| crystal | symmetry | case | measured | method | cell volume per atom [A^3/atom] |
|---|---|---|---|---|---|
| Fe2Co2PtNi | Amm2 | -1.2% biaxial strain in the (010) plane | - | PBEsol | 11.5 |
| monoclinic ScCu$_2$InO$_4$ | C2/m, #12 | under biaxial strain of -3% in the (010) plane | - | SevenNet-l3i5 (machine-learned potential) | 13.3 |
| zinc blende ZnS | - | - | volume 19.09 Å³/atom (diffraction) | PET-OMat-S+D3(BJ) (machine-learned potential) | 19.5 |
| trigonal VTa$_2$C$_3$ | P$\bar{3}$m1, #164 | - | - | PBEsol | 10.3 |
| rhombohedral ordered FeHf$_{0.5}$Ti$_{0.5}$O$_3$ | R3, #146 | - | - | MACE-MPA-0 (machine-learned potential) | 11.6 |
| CdHgZn3S5 | R3m | - | - | Stillinger-Weber (force field) | 21.7 |
| TaPb2CGe2 | P3m1 | - | - | PBE | 22.8 |
| CaHBO3 | P21/c | -1% biaxial strain in the (001) plane | unstrained CaHBO3 (P21/c): volume 10.61 Å³/atom (diffraction) | MACE-MPA-0 (machine-learned potential) | 10.9 |
| tetragonal BaTiGe | P4/nmm, #129 | under biaxial strain of +1.6% in the (001) plane | - | r²SCAN | 33.4 |
| monoclinic ordered NbAs$_{0.5}$P$_{0.5}$ | Cm, #8 | under uniaxial strain of +2% in the [100] direction | - | PET-OMAD-S (machine-learned potential) | 16.5 |
| tetragonal Zr$_3$Nb$_3$C$_2$N$_4$ | P4mm, #99 | under biaxial strain of +3% in the (001) plane | - | PET-MAD-S 1.6 (machine-learned potential) | 12.3 |
| cubic Sr$_2$TiGeO$_6$ | Fm$\bar{3}$m, #225 | - | - | rigid-ion Morse (force field) | 11.6 |
| trigonal ordered MoS$_{0.25}$Se$_{0.25}$Te$_{1.5}$ | P3m1, #156 | under biaxial strain of +0.8% in the (0001) plane | - | rev-vdW-DF2 | 23.9 |
| rhombohedral Ag$_2$SnWO$_6$ | R$\bar{3}$, #148 | - | - | PBEsol | 11.9 |
| wurtzite GaP | P63mc | +0.5% uniaxial strain along [11-20] | unstrained GaP (F-43m): volume 20.24 Å³/atom (diffraction) | PBEsol | 20.1 |
| rhombohedral KPt$_2$S$_3$ | R$\bar{3}$m, #166 | - | volume 22.63 Å³/atom (diffraction) | PBEsol | 22.8 |
| cubic VPb$_3$ | Pm$\bar{3}$n, #223 | - | - | SevenNet-0 (machine-learned potential) | 26.8 |
| orthorhombic ordered Hf$_{0.75}$Zr$_{0.25}$O$_2$ | Pmm2, #25 | under biaxial strain of -0.8% in the (100) plane | - | PET-MAD-S 1.6 (machine-learned potential) | 11.0 |
| tetragonal Sr$_2$HfSnSe$_6$ | P4/mmm, #123 | at 2.5 gigapascals | - | PBE | 28.5 |
| rhombohedral ordered ZnSe$_{0.5}$Te$_{0.5}$ | R3m, #160 | - | - | Stillinger-Weber (force field) | 25.6 |
| CuPt-ordered InP$_{0.5}$As$_{0.5}$ | - | - | - | r2SCAN+D3(BJ) | 26.6 |
| trigonal Al$_2$Ru | P$\bar{3}$m1, #164 | - | - | revPBE | 15.2 |
| monoclinic ordered Ba$_{0.5}$Sr$_{0.5}$TiO$_3$ | Pm, #6 | - | - | PBE | 13.0 |
| Ga5AlSb6 | P3m1 | +0.75% biaxial strain in the (11-20) plane | - | PET-OMAD-S+D3(BJ) (machine-learned potential) | 27.9 |